First-principles data

Q: What does DD-r2SCANH give for BeCd3Se4 (space group I-42m)?
A: The calculated band gap is 2.43 eV.

Task: estimate the HISS+SOC result for SnHgCuNaSSe₃ (space group P1, triclinic).
Answer: calculated band gap 1.30 eV

Task: estimate the HSE06 result for AlLuY₂O₆ (space group R-3, rhombohedral) (+1% biaxial strain in the (10-10) plane).
Answer: calculated band gap 5.83 eV

Q: What does HSE06 give for In2TeSe (space group P4mm)?
A: The calculated band gap is 0.00 eV.

Q: What does PBEsol give for AlCdNO (space group Pmc2₁, orthorhombic)?
A: The calculated band gap is 0.78 eV.

Task: estimate the revM11 result for InMgBr₂Cl (space group P4/mmm, tetragonal) (+2% uniaxial strain along [110]) (remark: doubtful: the run may have ended in a false, metastable or unconverged electronic or spin state).
Answer: calculated band gap 8.16 eV

Q: What does PBEsol give for Ni₃CoFe₈ (space group C2/m, monoclinic)?
A: The calculated band gap is 0.00 eV.

Task: estimate the HSEsol result for VCu₂Te₄ (space group P-42m, tetragonal).
Answer: calculated band gap 0.00 eV

Q: What does HSE03 give for NbNaS₂ (space group P-6m2, hexagonal)?
A: The calculated band gap is 0.86 eV.

Task: estimate the RS-DDH result for Cd6ZrO8 (space group Fm-3m).
Answer: calculated band gap 1.89 eV

Q: What does PBEsol give for MgK₂SiS₄ (space group I-42m, tetragonal)?
A: The calculated band gap is 3.58 eV.

Q: What does OFR2 give for AlHg₂AuS₄ (space group I-42m, tetragonal) (on the lattice of AgHg2AlS4)?
A: The calculated band gap is 0.00 eV.

Q: What does LDA give for SbInS₃ (space group R3c, rhombohedral)?
A: The calculated band gap is 1.12 eV.

Task: estimate the HSE06 result for Ga₂S₂Se (space group Imm2, orthorhombic).
Answer: calculated band gap 1.69 eV

Task: estimate the mBJ result for AlCaPO (space group P6₃mc, hexagonal).
Answer: calculated band gap 3.32 eV

Task: estimate the HSE06 result for fluorite-type PtAl2 (space group Fm-3m) (+3.38% shear strain between [001] and [110]).
Answer: calculated band gap 0.00 eV
In the lab, unstrained PtAl2 (Fm-3m) shows a band gap of 0 eV (a metal, no gap).

Q: What does HSE06 give for Y₃AsTe₂ (space group P-3m1, trigonal) (-0.75% biaxial strain in the (0001) plane)?
A: The calculated band gap is 0.00 eV.

Task: estimate the HSE06 result for Ta₃NaLi₂O₉ (space group P-3m1, trigonal).
Answer: calculated band gap 3.72 eV

Task: estimate the DD-RSH-CAM result for InCdCrF₆ (space group P312, trigonal).
Answer: calculated band gap 6.28 eV

Task: estimate the PBEsol0 result for GaY₃O₆ (space group Cmc2₁, orthorhombic) (at 12 GPa).
Answer: calculated band gap 6.33 eV
Experimentally, GaY3O6 (Cmc21) at ambient pressure has a band gap of 5.49 eV (powder, UV-visible absorption).

Task: estimate the rSCAN result for TiGeO₄ (space group Cmmm, orthorhombic) (on the lattice of HfGeO4).
Answer: calculated band gap 1.30 eV

Task: estimate the r2SCAN0 result for ordered Hg₀.₅Mg₀.₅Se (space group Pmc2₁, orthorhombic) (+3.6% biaxial strain in the (001) plane).
Answer: calculated band gap 2.27 eV

Q: What does HISS+SOC give for Ag₂SrGeS₄ (space group I222, orthorhombic)?
A: The calculated band gap is 1.96 eV.
As measured, Ag2SrGeS4 (tetragonal Ag2BaGeS4 type, I-42m) has a band gap of 1.73 eV (powder, diffuse reflectance).

Task: estimate the PBEsol result for MoC (molybdenum monocarbide) (space group Cmcm, orthorhombic) (at 4 GPa).
Answer: calculated band gap 0.00 eV
Measurements on MoC (NaCl type, Fm-3m) at ambient pressure find a band gap of 0 eV (a metal, no gap).

Q: What does HSE06 give for AlPS₃Se (space group P1, triclinic)?
A: The calculated band gap is 3.03 eV.

Q: What does r2SCAN+D4 give for AgZn2AlS2O2 (space group Fmm2)?
A: The calculated band gap is 0.63 eV.

Task: estimate the HSE06 result for PbLi₂GeTe₂SSe (space group Cm, monoclinic).
Answer: calculated band gap 1.97 eV

Q: What does HSE06 give for spinel magnesium indium selenide?
A: The calculated band gap is 1.82 eV.

Q: What does HSE06 give for AlV₂ (space group Cmcm, orthorhombic) (at 9 GPa)?
A: The calculated band gap is 0.00 eV.

Task: estimate the HSE06 result for phenacite-type germanium nitride (-3% biaxial strain in the (10-10) plane).
Answer: calculated band gap 3.91 eV

Task: estimate the HSE06 result for L12 titanium trialuminide (+1% biaxial strain in the (001) plane, other dimensions held).
Answer: calculated band gap 0.00 eV
As measured, unstrained TiAl3 (phase not stated) has a band gap of 0 eV (metallic, no gap).

Task: estimate the LDA result for GaInScN₃ (space group P3m1, trigonal) (at 3 GPa).
Answer: calculated band gap 1.43 eV